fcc palladium by GGA-PBEsol -> directionally averaged bare plasma frequency 7.464 eV, orientationally averaged ρλ figure of merit 4.077 10⁻¹⁶ Ω m²; vs measured: plasma energy 5.46 eV (Drude fit by eye to infrared optical constants)